First-principles data

Ca4 Ni6 O16 W1 [Fmm2, no. 42]
functional: PBE+U
magnetic moment: 0.0 μ_B/atom

C5 Ta2 V3 [P-6m2, no. 187], using the Ta2Nb3C5 cell parameters
functional: vdW-DF-cx
magnetic moment: 0.3 μ_B/atom

Mn2SeTe [P-6m2], +0.8% biaxial strain in the (0001) plane
functional: r²SCAN
magnetic moment: 0.0 μ_B/atom

Fe2PdNi [P4/mmm]
functional: PBEsol
magnetic moment: 1.6 μ_B/atom

Ag1 Co2 Pd1 [P2/m, no. 10]
functional: WC
magnetic moment: 0.9 μ_B/atom

TaVCo4 [F-43m]
functional: PBEsol
remark: doubtful
magnetic moment: 0.1 μ_B/atom

Co4 Fe5 Ni1 [R-3m, no. 166], (0001) biaxial strain, ε = +0.75%
functional: PBEsol
magnetic moment: 2.1 μ_B/atom
experiment: unstrained Co4 Fe5 Ni1 (alloy, Im-3m): saturation moment per atom = 2.126 μB (300 K, VSM saturation at room temperature)

Pb1 Ru4 Si1 [P-6m2, no. 187]
functional: r²SCAN
magnetic moment: 0.5 μ_B/atom

F6 Fe1 Ni1 Rb2 [R3m, no. 160]
functional: PBE+U
magnetic moment: 0.2 μ_B/atom

iron monoboride [Pnma, no. 62], under uniaxial strain of +2.4% in the [010] direction, other dimensions fixed
functional: PBEsol
magnetic moment: 0.6 μ_B/atom
experiment: unstrained FeB (Pnma): saturation moment per atom = 0.549 μB (powder, magnetometry)

Al2 O6 Pb1 Ti1 [P-3m1, no. 164]
functional: LDA
magnetic moment: 0.0 μ_B/atom

Ca3GdAl8 [R3m]
functional: PBE+U
magnetic moment: 0.0 μ_B/atom